Simulation summary

Compound & Space group & Case & Functional & Remark & Result & experiment \\
\hline
Ga$_2$B$_2$N$_3$As & #25 & 2 GPa & PBE0 & - & calculated minimum direct energy gap 3.014 eV & - \\
MnTiAsBi & #156 & - & GGA-PBE & - & near-Fermi-level density of states (DOS, window half-width ≈ 0.2 eV) 0.741 states/eV per atom; average v$_F$ 3.172 10⁵ m/s; electron spin polarization in an energy window around E$_F$ 7.30 %; maximum atom-resolved spin moment 3.248 Bohr magnetons & - \\
CoWHfSi$_2$ & #119 & (001)-plane biaxial strain: +3% & PET-OMat-S (machine-learned potential) & - & strain energy E$_s$ 13.28 meV per atom; mean biaxial stress (tension positive) 4.018 GPa & - \\
rock-salt gallium nitride & #225 & - & DFT-LDA & - & average volume per atom 9 A^3/atom & GaN (P63mc): volume 11.52 Å³/atom (diffraction) \\
NiMg$_3$As$_2$O$_9$ & #12 & - & PBE+U & - & average volume per atom 12 A^3/atom & - \\
InNi$_2$Sb & #31 & [001]–[010] shear strain: +5.4% & GGA-PBE & doubtful: the k-mesh, or the interpolation on it, may be too coarse & near-Fermi-level density of states (DOS, window half-width ≈ 0.2 eV) 0.396 states/eV per atom & - \\
MgCdTe$_2$ & #156 & - & GGA-PBE & without LO-TO splitting & highest-frequency Γ mode without LO–TO splitting 235 cm^-1 & - \\
delta-hafnium nitride & - & - & GGA-PBE & - & near-Fermi-level density of states (DOS, window half-width ≈ 0.2 eV) 0.312 states/eV per atom; average v$_F$ 10.64 10⁵ m/s & - \\
AuNaO & #67 & - & r²SCAN & - & electron band mass 0.89 m0 & - \\
AgAu3O2 & R-3m & +1.5% biaxial strain in the (0001) plane & GGA-PBEsol & without LO-TO splitting & highest-frequency Γ mode without LO–TO splitting 560 cm^-1 & - \\
In4Se3S & - & sheet, +4% biaxial strain in its plane & DFT-LDA & doubtful & electron affinity (EA) 5.3 eV & - \\
Al$_8$C$_3$Sn$_3$ & #12 & - & PBE+D3 & - & calculated bandgap energy 0.0 eV & - \\
rutile MnF2 & P42/mnm & +2.4% biaxial strain in the (001) plane & GGA-PBEsol & not the ground state & maximum atom-resolved spin moment 4.480 Bohr magnetons; strain energy E$_s$ 4.744 meV per atom; mean biaxial stress (tension positive) 2.537 GPa & unstrained MnF2 (rutile, P42/mnm): ordered moment 5 μB (for Mn) \\
Tl3V5O14 & P31m & - & PBE+U & - & lattice parameter a 8.820 Å; lattice constant c 5.504 Å & a = 8.74, c = 5.085 Å (296 K, diffraction) \\
HfZn$_4$SiO$_8$ & #82 & - & r²SCAN & - & electron band mass 0.36 m0 & - \\
Ru$_2$Ta$_4$N$_3$ & #12 & (001)-plane biaxial strain: +1.5% & LAK & - & calculated bandgap energy 0.0 eV & - \\
GaAl$_5$P$_6$ & #157 & - & GGA-PBEsol & - & calculated minimum direct energy gap 2.040 eV & - \\
MgCaO2 & R-3m & - & CHGNet 0.3.0 (machine-learned potential) & - & average volume per atom 12 A^3/atom & - \\
Mn$_4$CP$_2$ & #189 & - & GGA-PBE & - & formation energy from the elements -0.4 eV per atom & - \\
Al$_2$Ga$_3$N$_4$As & #160 & - & GGA-PBE & - & average volume per atom 14 A^3/atom & - \\
zinc-blende InSb & F-43m & - & GGA-PBEsol & - & E − E$_{WZ}$ -11.71 meV per atom & - \\
MoWSe$_2$Te$_2$ & #156 & (0001)-plane biaxial strain: +1.5% & r²SCAN+rVV10 & - & average volume per atom 24 A^3/atom & - \\
Co3Ge2Se2 & R-3m & +2.4% uniaxial strain along [0001] & PET-OMat-S (machine-learned potential) & - & average volume per atom 15 A^3/atom & - \\
Sn2GeC & P3m1 & - & SevenNet-l3i5 (machine-learned potential) & - & formation energy from the elements 0.6 eV per atom & - \\
Co$_4$B$_6$O$_{13}$ & #217 & - & r²SCAN & - & maximum atom-resolved spin moment 2.640 Bohr magnetons & - \\
Sc3Ta3Al2N2 & Amm2 & - & GGA-PBEsol & - & distance from N to its farthest first-shell neighbor 2.230 Å & - \\
silicon carbide (SiC) & #119 & (001)-plane biaxial strain: -1% & GGA-PBEsol & - & average volume per atom 10 A^3/atom & unstrained SiC (R3m): volume 10.33 Å³/atom (diffraction) \\
Ca$_2$P & #166 & - & r²SCAN+rVV10 & - & near-Fermi-level density of states (DOS, window half-width ≈ 0.2 eV) 0.500 states/eV per atom; average v$_F$ 3.568 10⁵ m/s & - \\
MgSbF$_5$ & #14 & - & HSE06@PBE & - & calculated bandgap energy 5.5 eV & - \\
NiAuSe$_2$ & #38 & 4.5 GPa & SevenNet-0 (machine-learned potential) & - & average volume per atom 21 A^3/atom & - \\
InSc$_4$N$_5$ & #166 & (0001) plane strained biaxially by +2.4%, remaining dimensions unchanged & GGA-PBE & - & strain energy E$_s$ 19.15 meV per atom; mean biaxial stress (tension positive) 10.53 GPa & - \\
Zr$_2$Al$_2$O$_7$ & #12 & 8 GPa & DFT-LDA & - & electron band mass 1.37 m0 & - \\